Calculated properties

[BEEF-vdW] AgHf4C2S [P-6m2]: volume per atom = 16 Å³ per atom
[DFT (PBEsol)] Ga4PAs2Sb [P-4m2]: volume per atom = 23 Å³ per atom
[DFT-LDA] Na2TlGaSe6 [Cm]: volume per atom = 24 Å³ per atom
[PBEsol+D3] KClF [I4/mmm]: volume per atom = 21 Å³ per atom
[DFT (PBEsol)] Rh2Ti2AsP [P-4m2]: volume per atom = 16 Å³ per atom
[WC] potassium azide (KN3) [P4/mmm]: volume per atom = 17 Å³ per atom [lab value: KN3 (I4/mcm): volume 16.62 Å³/atom (diffraction)]
[BEEF-vdW] NiPtAg2O4 [P2/m]: volume per atom = 14 Å³ per atom
[DFT (PBEsol)] Ni4PdCo [P3m1], uniaxially strained by -1.2% along [11-20]: volume per atom = 11 Å³ per atom